We ran MACE-MPA-0 (machine-learned potential) on Cd₄Zn₃S₆Se in R3m, No. 160 (under 4 GPa pressure) (remark: without LO-TO splitting) and found that its ω_max(Γ) is 339 cm⁻¹. When Se₄O₉ in R3̄, No. 148 (under biaxial strain of -2% in the (0001) plane) is calculated with DD-PBE0, the calculated Eg (direct) is 3.485 eV. We ran r2SCAN+D3(BJ) on KNa2InCl6 in R-3 (remark: doubtful: it includes the strain energy of another functional's geometry) and found that its formation energy per atom is -1.9 eV/atom. We ran hybrid DFT (HSE06) on ordered Cd₀.₇₅Zn₀.₂₅Te in P4̄m2, No. 115 and found that its calculated energy band gap is 1.6 eV. We ran DFT (LDA) on KN₃ in R3̄m, No. 166 and found that its volume is 18 Å3/atom. In the lab, KN3 (I4/mcm) shows a volume of 16.62 Å³/atom (diffraction). We ran hybrid DFT (HSE06) on LiNbOsSn in F4̄3m, No. 216 and found that its calculated Eg (direct) is 1.909 eV and its direction-averaged hole mass mh (harmonic mean) is 0.441 m_0. When PbB₂GeO₆ in R3̄, No. 148 is calculated with vdW-DF2 (remark: without LO-TO splitting), the ω_max(Γ) is 1120 cm⁻¹. We ran DFT (r2SCAN) on brownmillerite Ba₂In₂O₅ (+2% biaxial strain in (001), no Poisson relaxation) and found that its mean nearest-neighbor separation is 2.242 Å, its shortest In–X distance (X in the first shell) is 2.067 Å and its first-shell In bond distance (max.) is 2.377 Å. When VPd₂Pt in P4/mmm, No. 123 (under biaxial strain of -1.6% in the (100) plane) is calculated with hybrid DFT (HSE06), the lowest ω_opt(Γ) (< 0 if imaginary) is 121.1 cm⁻¹. When YAlN₂ in P3m1, No. 156 is calculated with DFT (r2SCAN), the conduction-band effective mass is 0.26 m_0. When Ti₂SnO₆ in P3̄1m, No. 162 is calculated with MACE-MPA-0 (machine-learned potential), the elastic constant C44 is 107.2 GPa, the Poisson's ratio (Voigt–Reuss–Hill average) is 0.282, the polycrystalline longitudinal elastic wave velocity vl is 8.007 km s⁻¹, the shear sound speed (polycrystalline) is 4.410 km s⁻¹ and the θD from elastic constants is 654.6 K. We ran WC on Y₃Cu₂Al in P4/mmm, No. 123 and found that its volume is 21 Å3/atom.